DFT results

| compound | space group | system | method | remark | result | experiment |
|---|---|---|---|---|---|---|
| ZnS | - | (10-10) film, about 13 Å thick | HSE06@PBE | - | calculated band gap 3.30 eV | - |
| HfZrCl8 | P2 | - | optB88-vdW | doubtful | mean electron mass 4.66 electron masses | - |
| Zr2TiN3 | I4/mmm | - | DFT-PBE | - | density of states within about 0.4 eV of the Fermi level 0.396 states/eV per atom | - |
| Sr3CrN3 | P6_3/m | (0001) surface plane, film thickness 5.2 Å | PET-OMat-S (machine-learned potential) | - | surface energy 0.45 J/m² | - |
| body-centered cubic gold | - | (111) surface plane, film thickness 17.8 Å | DFT-PBE | doubtful: it includes the strain energy of another functional's geometry | surface energy 1.32 J/m² | Au (fcc, Fm-3m): mean surface energy 1.4 J/m² (solid surface tension) |
| ordered MoS0.75Te1.25 | Pm | - | GW (G₀W₀@PBE) | - | calculated band gap 0.87 eV | - |
| MgZnO2 | R-3m | - | HSE06+D3(BJ) | - | calculated band gap 4.44 eV | MgZnO2 (alloy, P63mc): band gap 4.5 eV (film) |
| ordered GaP0.5As0.5 | Pmn2_1 | (100) surface plane, film thickness 4.0 Å | MS2 | - | ionization potential 5.85 eV | - |